DFT (PBE) predicts that Pb3Se2Te in C2/c, No. 15 (-1.6% isotropic strain within the (100) plane) has a volume of 31 Å³/atom.
MACE-MPA-0 (machine-learned potential) gives ordered In0.5Ga0.5AlS3 in R3, No. 146 a volume of 19 Å³/atom.
SevenNet-0 (machine-learned potential) gives HfO2 in P42/nmc (+2% biaxial strain in the (001) plane) a volume of 12 Å³/atom. Experiment gives unstrained HfO2 (P21/c) a volume of 11.53 Å³/atom (diffraction).
SevenNet-0 (machine-learned potential) predicts that ordered In0.6Ga0.4P0.4As0.6 in R3m, No. 160 has a volume of 26 Å³/atom.
WC gives WMoN2 in Pmc21 a volume of 10 Å³/atom.
PET-OMat-S+D3(BJ) (machine-learned potential) gives HgZnSTe in Pmm2 a volume of 27 Å³/atom.
DFT (PBEsol) predicts that Sr2ZrRuO6 in I4/m, No. 87 has a volume of 13 Å³/atom.
DFT (PBEsol) gives Sr2NCl in R-3m (-2% biaxial strain in the (0001) plane) a volume of 22 Å³/atom. Experiment gives unstrained Sr2NCl (R-3m) a volume of 22.81 Å³/atom (diffraction).
DFT (PBE) predicts that In3P2As in Imm2, No. 44 has a volume of 28 Å³/atom.
PET-MAD-S 1.6 (machine-learned potential) predicts that Tl2SnCl6 in Fm-3m (+0.8% biaxial strain in the (110) plane) has a volume of 28 Å³/atom. As measured, unstrained Tl2SnCl6 (Fm-3m) has a volume of 27.53 Å³/atom (diffraction).
MS2 gives CdAs2 in I4122, No. 98 a volume of 25 Å³/atom.
PET-OMat-S (machine-learned potential) gives PdCo in P-3m1, No. 164 a volume of 13 Å³/atom.
PET-OMat-S (machine-learned potential) gives PbHfO3 in P4mm a volume of 15 Å³/atom. In the lab, PbHfO3 (Pbam) shows a volume of 14.12 Å³/atom (diffraction).
DFT-LDA predicts that Pb4C3Ge in R3m, No. 160 has a volume of 21 Å³/atom.
PET-OMat-S (machine-learned potential) gives ordered Hg0.5Zn0.5Al3 in P4/mmm, No. 123 (-2.4% isotropic strain within the (110) plane) a volume of 17 Å³/atom.
MACE-MPA-0 (machine-learned potential) gives BaVO2S in Pmm2 (+2.25% uniaxial strain along [010]) (remark: doubtful: it relaxed to a cell whose proportions differ from the given one's by over 8%) a volume of 19 Å³/atom.
DFT (PBE) gives Pb2FeTaO6 in P4/mmm, No. 123 a volume of 13 Å³/atom.
PET-OMat-S (machine-learned potential) gives TiCuAl2 in R3m a volume of 15 Å³/atom.
PET-MAD-S 1.6 (machine-learned potential) predicts that PbGe in F-43m, No. 216 has a volume of 32 Å³/atom.
revPBE gives Al3PAs2 in Imm2, No. 44 a volume of 23 Å³/atom.
SevenNet-0 (machine-learned potential) predicts that ordered In0.25Ga0.25Al0.5N in Cm, No. 8 (+1% isotropic strain within the (001) plane) has a volume of 12 Å³/atom.
DFT (PBEsol) predicts that ordered MnGa0.5Al0.5Sn in P4mm, No. 99 has a volume of 17 Å³/atom.
DFT (PBE) gives Tb2Zr2Co3P8 in P-4m2, No. 115 a volume of 16 Å³/atom.
MACE-MPA-0 (machine-learned potential) gives Ba2RuNbO6 in Fm-3m, No. 225 a volume of 14 Å³/atom.
DFT (PBE) predicts that InLiS in C2/m, No. 12 (4 GPa) has a volume of 23 Å³/atom.
DFT (PBE) predicts that cubic perovskite BaRuO3 has a volume of 13 Å³/atom. Experimentally, BaRuO3 (R-3m) has a volume of 13.78 Å³/atom (diffraction).
DFT (r2SCAN) gives ordered In0.6Ga0.4As in R3m, No. 160 (-0.8% isotropic strain within the (11-20) plane) a volume of 26 Å³/atom.
PET-OMat-S (machine-learned potential) predicts that La3AgSiS7 in P63, No. 173 (uniaxial [0001] strain of -2.25%) has a volume of 23 Å³/atom. In experiments on unstrained La3AgSiS7 (P63), the volume is 22.67 Å³/atom (293 K, diffraction).
DFT (PBE) predicts that ordered CdS0.6Se0.2Te0.2 in Imm2, No. 44 has a volume of 29 Å³/atom.
rigid-ion Morse (force field) gives TiSiO4 in Pmma (+1.5% biaxial strain in the (001) plane) a volume of 20 Å³/atom.
DFT (PBEsol) predicts that BiNiO3 in R3c, No. 161 (+1% isotropic strain within the (0001) plane) has a volume of 11 Å³/atom.
DFT (PBE) predicts that CuIn4 in C2/m, No. 12 (6 GPa) has a volume of 22 Å³/atom.